Compound & Symmetry & Method & Remark & Result & expt. \\
\hline
permanganate of potash (KMnO4) & #62 & r2SCAN+U & - & calculated density 2.79 g cm⁻³; formation energy with respect to competing phases 105 meV atom⁻¹ & density 2.7 g/cm³ (given as specific gravity) \\
fergusonite lutetium orthoniobate & - & the RPA on the volume (on PBEsol's orbitals) & - & RPA equilibrium volume 12.02 Å³ per atom & - \\
H1 Mn1 N1 & #129 & r2SCAN+rVV10 & - & E(lowest non-FM order) − E(FM) -666 meV per magnetic atom & - \\
Br2 I2 Se3 & #2 & r2SCAN+rVV10 & - & enthalpy of formation 0.00 eV atom⁻¹ & - \\
Cr4Ni3PdAs4 & Pm & DFT-r2SCAN & - & volume per atom 14.0 Å³ per atom & - \\
Hf2Zr3Sn2Sb2 & Cmcm & r2SCAN+rVV10 & - & enthalpy of formation -0.69 eV atom⁻¹ & - \\
Cl2 Mg1 O2 Sr2 & #139 & r2SCAN+rVV10 & - & total magnetic moment per atom 0.00 Bohr magnetons per atom & - \\
Ag1 Lu1 Te2 & #164 & r2SCAN+rVV10 & - & volume per atom 27.7 Å³ per atom & - \\
Ag1 La2 O4 & #139 & DFT-r2SCAN & - & volume per atom 15.3 Å³ per atom & - \\
Ba1 C2 O6 Zn1 & #167 & r2SCANh & - & total magnetic moment per atom 0.00 Bohr magnetons per atom & - \\
A15 trivanadium silicide & - & DFT-r2SCAN & - & total magnetic moment per atom 0.19 Bohr magnetons per atom & - \\
CuAu-ordered copper aluminum selenide & #115 & DFT-HSE06 & - & theoretical smallest valence-to-conduction band separation at the same k-point 1.91 eV & CuAlSe2 (chalcopyrite, I-42d): band gap 2.67 eV \\
Nb1 Pd2 Ru1 & #123 & DFT-r2SCAN & - & shear modulus G 115 GPa; elastic modulus 297 GPa & - \\
KCr4O8 & I4/m & DFT-r2SCAN & - & enthalpy of formation -2.27 eV atom⁻¹ & - \\
H1 Rb1 Te2 Ti2 & #123 & r2SCAN+rVV10 & - & volume per atom 23.3 Å³ per atom & - \\
Co1 Cu2 & #164 & DFT-r2SCAN & the magnetic order is undecided & maximum local moment m_max 1.91 μB; net magnetization 0.62 T; abs((N_↑ − N_↓)/(N_↑ + N_↓)) at E_F 33 %; E(lowest non-FM order) − E(FM) 1 meV per magnetic atom & - \\
brownmillerite dicalcium ferrite & - & r2SCAN+U & - & calculated density 4.03 g cm⁻³; formation energy with respect to competing phases -15 meV atom⁻¹ & density 4.03 g/cm³ (srebrodolskite, calculated from X-ray cell) \\
C2 La1 Li1 O6 & #15 & DFT-r2SCAN & - & calculated density 3.90 g cm⁻³; formation energy with respect to competing phases -20 meV atom⁻¹; E_coh 6.12 eV atom⁻¹ & - \\
As2 Ba1 Ni1 Ru1 & #129 & DFT-r2SCAN & - & volume per atom 20.9 Å³ per atom & - \\
Fe1 Li2 O3 & #15 & r2SCAN+U & - & total magnetic moment per atom 0.00 Bohr magnetons per atom & - \\
NdBi2O4Cl & P4/mmm & DFT-PBE & - & enthalpy of formation -1.96 eV atom⁻¹ & - \\
Ba3MnFe2O9 & P-6m2 & DFT-r2SCAN & - & total magnetic moment per atom 0.00 Bohr magnetons per atom & - \\
Br3 I2 Nb1 & #59 & HSE06+D3 & - & enthalpy of formation -0.64 eV atom⁻¹ & - \\
As1 Cd1 Cs1 & #129 & r2SCAN+rVV10 & - & enthalpy of formation -0.57 eV atom⁻¹ & - \\
Fe4 Ge2 Hf1 & #58 & DFT-r2SCAN & - & maximum local moment m_max 2.66 μB; abs((N_↑ − N_↓)/(N_↑ + N_↓)) at E_F 3 % & - \\
Co1 Cr1 O5 P1 & #15 & r2SCAN+U & - & total magnetic moment per atom 0.00 Bohr magnetons per atom & - \\
LiNbO3-type LiOsO3 & R3c & r2SCAN linear response & - & linear-response magnon bandwidth W 263 meV & - \\
spinel ZnGa2O4 & Fd-3m & DFT-PBE & - & volume per atom 10.8 Å³ per atom & - \\
potassium tetrafluoroferrate(III) (KFeF4) & #25 & DFT-HSE06 & - & theoretical band gap 3.13 eV & - \\
Cl6 Fe1 Li1 Rb2 & #225 & r2SCAN+U+rVV10 & - & maximum local moment m_max 4.07 μB; net magnetization 0.00 T; E(lowest non-FM order) − E(FM) -10.1 meV per magnetic atom & - \\
K1 Mg1 P1 & #129 & DFT-r2SCAN & - & electronic part of the relative permittivity at the r²SCAN level 5.34 & - \\
BiCrO3 & R3c & r2SCAN+U & - & volume per atom 12.0 Å³ per atom & BiCrO3 (C2/c): volume 11.79 Å³/atom (130 K, diffraction) \\